| formula | symmetry | case | method | remark | result | experiment |
|---|---|---|---|---|---|---|
| BaPt2Cd4 | P42/mnm, No. 136 | - | r2SCAN | - | lattice parameter a 8.445 angstrom; c 4.455 angstrom | a = 8.372, c = 4.462 Å (293 K, diffraction) |
| a-InGaZnO (In:Ga:Zn = 1:3:2) | - | O atom (of a hydroxyl; neighbours Zn at 1.91 Å (which has 5 O), In at 2.10 Å (5 O); H at 0.981 Å; 0.98 Å from the defect) at interstitial H (charge -1; as a hydroxyl; nearest metals Zn at 2.4 Å, In at 2.7 Å, Ga at 2.7 Å, Zn at 2.7 Å and In at 2.8 Å) | r2SCAN ΔSCF | a learned potential made the glass; metals trap two of the electrons, and in HSE06 such forms are almost never as stable as charge +1; includes a lasting rearrangement of the glass; without the cell's charged background, about 0.2 eV higher per unit of positive charge | O 1s core-level binding energy shift relative to the O average in the defect-free film 0.09 eV | - |
| TaCl4⁻ + CF3 channel of dissociative attachment to Ta(CF3)Cl4 in the gas phase | - | - | ωB97M-V//ωB97X-D3(BJ) | not checked against measurements; a ground state's spin is unsure | thermochemical threshold at 0 K 0.19 eV | - |
| Al8Mo3 | C2/m, No. 12 | antisite disorder, LRO parameter 0.01, ordered = 1, random = 0, no phonons, orientation-averaged | r2SCAN + Kubo-Greenwood on PBEsol geometries | not checked against measurements; a cell changed shape, which a film might not allow | electrical resistivity in the T → 0 limit 148 μΩ cm | - |
| gas-phase abstraction reaction of SiH2Cl2 with SiCl3 to give SiH2Cl and SiCl4 | - | - | transition-state theory with Eckart tunneling on PBE0-D3(BJ)//ωB97X-D3(BJ) | - | log10 of the bimolecular rate constant in cm³/(molecule·s) at 100 °C (high-pressure limit) -21.7; log10 of the bimolecular rate constant in cm³/(molecule·s) at 200 °C (high-pressure limit) -20.0; log10 of the bimolecular rate constant in cm³/(molecule·s) at 300 °C (high-pressure limit) -18.8; log10 of the bimolecular rate constant in cm³/(molecule·s) at 400 °C (high-pressure limit) -18.0 | - |
| α-cristobalite SiO2(101) slab bearing 4.9 single silanols (≡Si-OH) per square nanometer of surface | - | band of the bend of CH bonded to two C and Hf (the 4th highest in wavenumber of 5 such; 2 modes per cell) at the reacting site before the step O-Hf(C5H5)(NMe2)2* → O-HfH(C5H5)(NMe2)* + MeN=CH2 (earlier: HfCp(NMe2)3 binds at O-H and loses NMe2 as HNMe2), in-plane cell area of 1.6 nm² | PBEsol | not checked against measurements | I_IR per cell (E ⊥ surface) 0.2 km/mol | - |
| rutile MgF2 | - | W incorporated on the Mg sublattice | DD-RSH-CAM | - | 300 K emission peak width (FWHM) for capture of a CBM electron by the +2 charge state 0.93 eV | - |
| amorphous Al2O3 with 7.2 OH per nm² | - | reaction [C3H4F3S]* + MoCl5 → Cl* + [C3H4F3S]MoCl4 at a full inhibitor layer of CF3C2H4SH (bound by CF3C2H4SH + OH* → C3H4SF3* + H2O; 2.7 per nm²), less one molecule per cell,, 1.11 nm² cell, gas at 10 Pa | transition-state theory on optB88-vdW//r2SCAN+rVV10 | not checked against measurements; from a constrained structure, not a true saddle; one patch of a glass that a learned potential made; the products lie above the transition state; the slab has a lower form; with estimated vibrations | Arrhenius activation energy of the surface reaction starting from the adsorbed state at 400 °C 0.58 eV; log k (base 10, k in s⁻¹) for the surface reaction from the adsorbed state at 400 °C 8.8; log10 of the reactive sticking coefficient at 400 °C 0.0 | - |
| hydrogen interstitial (H_i) in a-In-Ga-Zn-O with In:Ga:Zn = 2:1:2 | - | - | DD-PBE0 | a learned potential made the glass; the activation energy is too high, to judge by measurements | std. dev. over samples of the long-range hopping barrier from the deepest site, charge +1 0.14 eV | - |
| Mn at the Σ19 (116)[1-10] symmetric tilt grain boundary in bcc Mo | - | one solute atom per 0.61 nm² | RPBE | only its sign in r2SCAN was checked against measurements | ΔW_sep per solute atom (Rice-Wang), solute at the most stable site of either fracture surface, negative for embrittlement 0.02 eV | - |
| HfZrO4 | Pc, No. 7 | complex of an O vacancy defect and F incorporated on the O sublattice, polar orthorhombic phase, Hf and Zr in alternate (001) planes, charge 0, spin 1/2, on the O site with 2 Hf and 1 Zr at a mean 2.11 Å and the O site with 2 Hf and 2 Zr at a mean 2.19 Å, about C1 symmetry, nucleus: Zr with 6 O at 2.07 to 2.25 Å, with the most spin | r2SCAN on HSE06 geometries | hardly checked against measurements for such a metal; much of the isotropic part may be the PAW potential's error; the isotropic part is numerically unsure by about 3 MHz; the orbital term is left out, and may be large; the isotropic part lacks core polarization; in a test radical the isotropic part was over 25% off the all-electron value | isotropic hyperfine parameter a for zirconium-91 21.6 MHz | - |
| clean ruthenium (0001) surface | - | methoxo(methyl)bis(methylcyclopentadienyl)hafnium adsorbed on a full inhibitor layer of trimethoxy(propyl)silane (bound by Si(nPr)(OMe)3 → SiC6H15O3* + ½ H2; 1.9 per nm²), less one molecule per cell,, A = 1.57 nm² per cell | rev-vdW-DF2//r2SCAN+rVV10 | not checked against measurements | molecular adsorption energy, E(surface + molecule) − E(surface) − E(molecule) -1.41 eV | - |
| fcc-Cu(111)/melt-quenched-Ta3SiN2/fcc-Cu(111) stack with a barrier of about 10 Å | - | lowest-energy of 3 small cells, bottom to top, close-packed rows parallel, twin-related leads | PBEsol | the same calculation in r2SCAN missed its lab check; a learned potential made the glass | unrelaxed work of separation at the weakest rigid cut 2.98 J/m2; relaxed separation work at the cut weakest under rigid separation 2.50 J/m2; unrelaxed work of separation of the lower Cu/Ta3SiN2 interface 2.98 J/m2; rigid work of separation between the Ta3SiN2 and the upper Cu 3.38 J/m2 | - |
| O_i point defect near the interface of a-HfO2 on a-InGaZnO4 | - | 1.8 Å into the amorphous HfO2 from interface 1, bonded to 3 Hf at charge +2, bonded to 1 Ga + 2 Hf + 1 In at charge -2, Fermi level at the VBM of amorphous InGaZnO4, against O2 molecules | HSE06 | one site in one model; the defect moves or rebonds away from this site; not converged with the cell's size; not checked against measurements | E^f (q = +2) -2.53 eV | - |
| Si(100)-(2×1), with one H on each dimer atom | - | etch step (*Si)2(*SiH)SiF + HF(g) + H2O(g) → (*Si)2SiF2 + *SiH2 + H2O(g) (HF breaking the Si-Si dimer bond, with H2O as the proton's relay; biaxially strained by -2%), 1.14 nm² cell | r2SCAN+rVV10 | this method missed its lab check on barriers | reaction barrier measured from the adsorbed initial state 1.06 eV; transition state energy E_TS referenced to the free reactants 0.21 eV; reverse activation energy relative to the adsorbed products 1.96 eV | - |
| c-BN | - | complex of a N vacancy defect and C incorporated on the N sublattice, q = +2 | r2SCAN | - | q_Bader(B) for one atom 1.2 Å from the defect center 2.04 e; mean Bader charge on 2 B atoms at 2.0 Å from the defect centre 2.12 e; q_Bader(N) for one atom 2.2 Å from the defect center -2.20 e; mean Bader charge on 2 B atoms at 2.3 Å from the defect centre 2.19 e; q_Bader(B) for one atom 2.7 Å from the defect center 2.09 e; mean Bader charge on 2 N atoms at 2.8 Å from the defect centre -2.19 e | - |
| elementary step Co(CH2CHCH2)(CO)2* + * → Co(CO)2* + CH2CHCH2* on Co(0001) | - | - | r2SCAN+rVV10//rev-vdW-DF2 | the same calculation in rev-vdW-DF2 missed its lab check; its magnetic state may differ from rev-vdW-DF2's | forward barrier E_a,fwd, referenced to the adsorbed reactant 0.37 eV | - |
| alpha-quartz GeO2 | - | complex of an O vacancy defect and an O vacancy defect, charge +1, spin 1/2, about C1 symmetry, nucleus: O with 2 Ge at 1.73 to 1.78 Å, 1.78 Å from the atom with the most spin, the lower in isotropic coupling's size of 2 such | DD-PBE0 on HSE06 geometries | this charge is never the stable one | isotropic hyperfine interaction with the oxygen-17 nucleus -1.06 MHz; ¹⁷O anisotropic hfi parameter (A∥ − a)/2 -15.0 MHz; ¹⁷O NQCC -7.29 MHz; atomic spin population (Voronoi partitioning) 0.080 electrons | - |
| monoclinic HfO2 | - | complex of Sn incorporated on the Hf sublattice and Si incorporated on the Hf sublattice, charge +1, C1 symmetry, local vibrational mode: the 2nd highest of 3 | HSE06 at r2SCAN's lattice | its lab check passed, but had no case like this | wave number within the harmonic approximation 901 cm⁻¹ | - |
| ZrN(100)-supported Ir_2 cluster (bare support) | - | unreacted with the surface | r2SCAN+rVV10 | this method missed its lab check; the program warned about an electronic state | energy of the heaped or upright form less the flat-lying form 1.71 eV | - |
| BHN(CH3)2 adsorbed on W(110) | - | - | rev-vdW-DF2 | - | sum of net atomic Bader charges over the adsorbate -0.62 e; adsorption-induced work function change at a coverage of one adsorbate per 1.14 nm² -0.78 eV; top harmonic vibrational frequency of the adsorbed species 3007 cm⁻¹ | - |
| Σ3 [1-10] (771)/(113) ATGB in rocksalt MgO | - | - | r2SCAN | from thin grains and few k-points, so it can be tenths of an eV off; the two grains' band edges are offset, which narrows the gap | highest occupied eigenvalue relative to the bulk VBM 0.69 eV; lowest empty level relative to the bulk CBM -1.27 eV | - |
| Ir | Fm-3m, No. 225 | (111)[11-2] shear at a constant hydrostatic pressure of 8 GPa, other stress components relaxed, stress and strain relative to the hydrostatic state | r2SCAN | not checked against measurements; in r2SCAN an instability sets in before the peak | ideal shear strength (first maximum of the true stress) 21.6 GPa; critical engineering shear strain at the stress peak 15.2 % | - |
| MgAu2Ga | P63/mmc, No. 194 | - | r2SCAN | not checked against measurements | Mg s contribution to the projected density of states at the Fermi level 3 %; Mg-p fraction of the projected DOS at the Fermi energy 4 %; Au s contribution to the projected density of states at the Fermi level 10 %; Au-p fraction of the projected DOS at the Fermi energy 12 %; Au-d fraction of the projected DOS at the Fermi energy 16 %; Ga s contribution to the projected density of states at the Fermi level 9 % | - |
| perovskite KNbO3 | - | (001) film at -3% biaxial strain, space group P4mm, pseudocubic axes a ≤ b | r2SCAN+rVV10 | not checked against measurements | average polar shift of Nb in the a direction 0.000 angstrom; mean polar off-centring of niobium along the b axis 0.000 angstrom; average polar displacement of Nb along c 0.253 angstrom | - |
| EI fragmentation Mo(PF3)2 + e⁻ → [PF3]⁺ + Mo(PF3) + 2e⁻ (gas phase) | - | - | B2GP-PLYP-D3(BJ)//ωB97X-D3(BJ) | not checked against measurements; a ground state's spin is unsure | thermochemical threshold at 0 K 13.08 eV | - |
| alpha-GaN | - | interstitial W atom, spin state with total moment 1 μB for defect charge +3 and 2 μB for defect charge +2, metastable form of the defect at charge +2 | HSE06 | such barriers missed their lab check, and real ones can be far lower | ΔE_b for e⁻ capture (Marcus), initial charge state +3 0.08 eV; Marcus activation energy for hole capture by the defect in charge state +2 0.82 eV | - |
| Si2N2O | Cmc21, No. 36 | complex of a N vacancy defect and Al incorporated on the Si sublattice, charge +1, spin 1/2, about C1 symmetry, nucleus: Si with 1 O at 1.59 Å and 2 N at 1.69 to 1.70 Å, with the most spin | DD-PBE0 on HSE06 geometries | this charge is never the stable one; not fully relaxed; the isotropic part lacks core polarization | Fermi-contact hyperfine coupling a for silicon-29 -234 MHz; axial component b of the ²⁹Si hyperfine tensor (A∥ = a + 2b) -28.5 MHz | - |
| TiCpN adsorbed on N/Ti-terminated TiN(100) | - | - | rev-vdW-DF2 | - | sum of net atomic Bader charges over the adsorbate -0.36 e; adsorption-induced work function change at a coverage of one adsorbate per 1.07 nm² 0.50 eV; top harmonic vibrational frequency of the adsorbed species 3151 cm⁻¹ | - |
| a-InGaZnO (In:Ga:Zn = 5:1:3) | - | O atom (of a hydroxyl; neighbours Ga at 1.92 Å (which has 4 O), Zn at 2.04 Å (4 O), In at 2.47 Å (6 O); H at 1.002 Å; 1.0 Å from the defect) at interstitial H (charge +1; as a hydroxyl; nearest metals Zn at 2.2 Å, Ga at 2.4 Å, In at 2.5 Å, In at 2.8 Å and In at 2.9 Å) | HSE06 ΔSCF on r2SCAN geometries | a learned potential made the glass; without the cell's charged background, about 0.2 eV higher per unit of positive charge | O 1s core-level binding energy shift relative to the O average in the defect-free film 1.45 eV | - |
| amorphous SiO_x network with stoichiometry x = 1.5 (represented by Si44O66) | - | reaction Si-O + HF → Si-F + H-O of one molecule with one Si-O bond, at one 1.63 Å bond picked as typical, with the attacked Si bonded to 3 O and 1 Si, and the leaving O to 2 Si at an angle of 146° to the bond, at the transition state | r2SCAN+rVV10 | the glass is a bond-switching model | imaginary frequency (rest of the glass fixed) 135 cm⁻¹; distance between the attacked Si and the leaving O 1.80 angstrom; Si–F_mol distance at the attacked Si 1.92 angstrom; d(F_molecule–H_transferred) 1.38 angstrom; distance between the leaving O and the transferred H 1.05 angstrom | - |
| amorphous In-Ga-Zn oxide (In:Ga:Zn = 4:1:1) | - | O atom (bonded to 3 In and 1 Zn at 2.09 to 2.28 Å), defect-free, quenched sample 4 | HSE06 on r2SCAN geometries | such values missed their lab check; a learned potential made the glass | NQCC C_Q for ¹⁷O 1.54 MHz | - |